When CdZn5S6 (P3m1) (at 1.5 GPa) is calculated with GLLB-SC, the mean electron mass is 0.21 m_e. When κ-Ga2O3 (Pna2_1) is calculated with DFT (r2SCAN), the density is 6.132 g/cm³, the mean distance to the nearest neighbour is 1.872 Å, the lattice constant a is 5.043 Å, the lattice constant b is 8.673 Å, the lattice constant c is 9.285 Å and the mean distance from the Ga site to its first shell of neighbours is 1.982 Å. Measurements on it find a = 2.904 Å (ε, pseudo-hexagonal cell, on the paper's own axes). Measurements on Ga2O3 (α, corundum, R-3c) find a density of 6.4666 g/cm³. When InGa2P3 (C2221) is calculated with DFT (PBE) (remark: doubtful: it includes the strain energy of another functional's geometry), the energy of formation is -0.3 eV/atom. When famatinite-type Ga0.75Al0.25As (+1% biaxial strain in the (100) plane) is calculated with DFT (PBEsol), the lowest optical phonon at the zone centre (negative if imaginary) is 75.80 cm⁻¹. When ordered Cs0.5Rb0.5F (P4/mmm) is calculated with PBE+D3, the volume is 25 Å³/atom. We ran MACE-MPA-0 (machine-learned potential) on Al2RuCo (P4/mmm) (+1.5% uniaxial strain along [001]) and found that its energy relative to the unstrained cell is 2.407 meV/atom and its uniaxial stress, positive in tension is 3.954 GPa. We ran rVV10 on 2H-WSe2 and found that its lowest optical phonon at the zone centre (negative if imaginary) is 20.91 cm⁻¹. We ran DFT (PBEsol) on Nb2O5 (I4/mmm) (at 7.5 GPa) and found that its volume is 18 Å³/atom. Experiment gives Nb2O5 (C2/c) at ambient pressure a volume of 11.91 Å³/atom (diffraction).